Simulation summary

When cubic silver tantalate is calculated with B3LYP, the isotropic Poisson ratio (VRH) is 0.296, the longitudinal sound speed in the polycrystalline material is 6.290 km/s, the polycrystalline shear wave velocity is 3.387 km/s and the Debye temperature from elastic constants is 482.4 K.
We ran DFT-HSE06 on magnesium cadmium zinc telluride (Mg2CdZnTe4) (#6) and found that its cell volume per atom is 32.8 Å³ per atom.
When Rb2BaSiSe4 (#121) is calculated with DFT (LDA) (remark: doubtful), the directional harmonic mean hole mass ⟨1/mh*⟩⁻¹ is 1.397 m₀.
When intermetallic Ta10FeCo (#139) is calculated with DFT-r2SCAN, the D(E) averaged from about 0.4 eV below to about 0.4 eV above EF is 0.915 states/eV per atom, the spin polarization near the Fermi level is 12.75 % and the max. atomic spin moment ms is 1.692 μ_B.
We ran DFT-r2SCAN on intermetallic In7Pb5 (#25) ((001)-plane biaxial strain: +0.75%) and found that its D(E) averaged from about 0.4 eV below to about 0.4 eV above EF is 0.452 states/eV per atom and its half-trace of the in-plane stress tensor (compression negative) is 0.366 GPa.
We ran AM05 on lanthanum lutetium oxide (#156) (uniaxial strain ∥ [11-20]: +1.5%) (remark: doubtful) and found that its effective mass of electrons is 1.11 m₀.
When intermetallic Ti3RuCoCu (#139) ((001)-plane biaxial strain: +1.5%) is calculated with PET-OMat-S (machine-learned potential), the energy relative to the unstrained structure is 3.895 meV atom⁻¹ and the half-trace of the in-plane stress tensor (compression negative) is 2.910 GPa.
We ran PBEsol+DMFT on Ni12In2AlGa (I4/mmm) (-1.6% biaxial strain in the (001) plane) and found that its maximum long-time d-shell magnetic moment in the paramagnetic phase is 0.181 μ_B, its max. d-shell μ_inst is 1.009 μ_B and its quasiparticle mass renormalisation is 1.738.
We ran DFT-PBEsol on ilmenite-type cadmium titanate (at p = 4 GPa) and found that its cell volume per atom is 11.5 Å³ per atom. In experiments on CdTiO3 (R-3) at ambient pressure, the volume is 11.85 Å³/atom (diffraction).
We ran TASK on intermetallic Ta6W (#12) ((010)-plane biaxial strain: +4.5%) and found that its D(E) averaged from about 0.2 eV below to about 0.2 eV above EF is 1.006 states/eV per atom.
We ran r²SCAN+rVV10 on HfSn2S5Se (Cm) and found that its effective mass of electrons is 0.91 m₀.
When C6H11NO2 (#33) (at p = 2 GPa) is calculated with r²SCAN+D3(BJ), the longest O bond length in the first coordination shell is 1.262 Å and the volume change is -7.164 %.